Calculated properties

DFT (PBEsol) run on orthorhombic Co4 N1 V4 (Imm2, No. 44), ε = -3% along [010], all other strain components zero finished: density of states within about 0.2 eV of the Fermi energy = 1.185 states/eV per atom, spin polarization near EF = -8.17 %, maximum local spin moment = 0.301 Bohr magnetons, E(ε) − E(0) = 9.764 meV per atom, stress along the uniaxial loading direction (positive for tension) = -9.909 GPa
AM05 run on rhombohedral Al1 Pb1 (R3̄m, No. 166) finished: density of states within about 0.2 eV of the Fermi energy = 0.473 states/eV per atom, average electron speed at the Fermi level = 12.39 10⁵ m/s
DFT (PBEsol) run on Mo2ReS5Se, sheet, +2% uniaxial strain along a shortest lattice vector, other dimensions held finished: density of states within about 0.2 eV of the Fermi energy = 0.435 states/eV per atom, E(ε) − E(0) = 3.032 meV per atom, uniaxial stress as force per unit width (positive for tension) = 1.879 N/m
DFT (r2SCAN) run on hexagonal As2 Hg3 P1 Sr3 (P6̄, No. 174) finished: density of states within about 0.2 eV of the Fermi energy = 0.360 states/eV per atom
vdW-DF-cx run on NiAs-type MoN (P63/mmc) finished: density of states within about 0.2 eV of the Fermi energy = 0.490 states/eV per atom, average electron speed at the Fermi level = 6.823 10⁵ m/s
PW91 run on orthorhombic Cu1 Fe1 Mn1 Ni1 (Pmmm, No. 47), with the lattice vectors of FeMnPdNi finished: density of states within about 0.2 eV of the Fermi energy = 1.065 states/eV per atom, average electron speed at the Fermi level = 2.781 10⁵ m/s, spin polarization near EF = -67.95 %, maximum local spin moment = 3.403 Bohr magnetons
DFT (LDA) run on orthorhombic Ge1 Si1 Ti2 (Pmmm, No. 47) finished: density of states within about 0.2 eV of the Fermi energy = 0.561 states/eV per atom
DFT (PBEsol) run on orthorhombic Ag3 Cu2 Sn1 (Amm2, No. 38), at 1.5 GPa finished: density of states within about 0.2 eV of the Fermi energy = 0.277 states/eV per atom
rSCAN run on orthorhombic Ge2 Pt1 Zr1 (Pmn2₁, No. 31) finished: density of states within about 0.2 eV of the Fermi energy = 0.365 states/eV per atom
GFN1-xTB (tight binding) run on monoclinic Nb1 Pt1 S4 (P2/m, No. 10), at 2 GPa finished: density of states within about 0.2 eV of the Fermi energy = 0.851 states/eV per atom
DFT (PBEsol) run on monoclinic Ge1 Hf2 Si3 Zr2 (Pm, No. 6) finished: density of states within about 0.2 eV of the Fermi energy = 0.264 states/eV per atom
DFT (PBE) run on tetragonal C3 Nb1 Ta2 (I4/mmm, No. 139) finished: density of states within about 0.2 eV of the Fermi energy = 0.286 states/eV per atom, isotropic shear modulus μ (Hill approximation) = 205.7 GPa, E_Hill = 507.1 GPa, c11 = 589.0 GPa, c12 = 253.1 GPa, c13 = 118.6 GPa
DFT (PBE) run on cubic Cu1 Ni1 (Pm3̄m, No. 221) (remark: doubtful) finished: density of states within about 0.2 eV of the Fermi energy = 1.214 states/eV per atom, spin polarization near EF = -44.09 %
GFN1-xTB (tight binding) run on tetragonal C1 Si5 (I4̄m2, No. 119), +1.5% shear deformation between [100] and [001] finished: density of states within about 0.2 eV of the Fermi energy = 0.048 states/eV per atom, E(ε) − E(0) = 0.911 meV per atom, shear stress component = 1.091 GPa
DFT (PBEsol) run on L12 FeNi₃ (Pm3̄m, No. 221), ε = +1.5% along [111], all other strain components zero finished: density of states within about 0.2 eV of the Fermi energy = 0.714 states/eV per atom, average electron speed at the Fermi level = 3.332 10⁵ m/s, spin polarization near EF = -58.94 %, maximum local spin moment = 2.881 Bohr magnetons, E(ε) − E(0) = 2.781 meV per atom, stress along the uniaxial loading direction (positive for tension) = 6.072 GPa [experiment: unstrained FeNi3 (Pm-3m): ordered moment 2.97 μB (for Fe, neutron diffraction)]
DFT (PBEsol) run on tetragonal La1 Mg5 Y4 (P4/mmm, No. 123), uniaxial strain ∥ [100]: -1.5% finished: density of states within about 0.2 eV of the Fermi energy = 1.216 states/eV per atom